Computed values

Ag2MgSe4Ti (I-4, tetragonal) by PBEsol -> volume per atom 25 Å³/atom
InNi2 (Cmcm, orthorhombic) by PBEsol -> volume per atom 13 Å³/atom [experimental value: InNi2 (P63/mmc): volume 12.97 Å³/atom (diffraction)]
A15 niobium-three-tin, +1% biaxial strain in the (001) plane by r2SCAN -> volume per atom 19 Å³/atom [experimental value: unstrained Nb3Sn (Pm-3n): volume 18.42 Å³/atom (diffraction)]
barium hexafluoronickelate(IV) (R-3m, rhombohedral), +4.5% biaxial strain in the (0001) plane by PBEsol -> volume per atom 14 Å³/atom
La3O6Sc2Y (C2/m, monoclinic), -0.5% uniaxial strain along [001] by PBEsol -> volume per atom 19 Å³/atom
Pb2NbIrO6 (Fm-3m) by r2SCAN -> volume per atom 13 Å³/atom
C4F2O2Tl (P-1, triclinic), +0.75% uniaxial strain along [010] by HSE06 (remark: doubtful: it relaxed to a cell whose proportions differ from the given one's by over 8%) -> volume per atom 15 Å³/atom [experimental value: unstrained C4F2O2Tl (P-1): volume 13.59 Å³/atom (293 K, diffraction)]
InV3 (P6_3/mmc, hexagonal) by PBEsol -> volume per atom 15 Å³/atom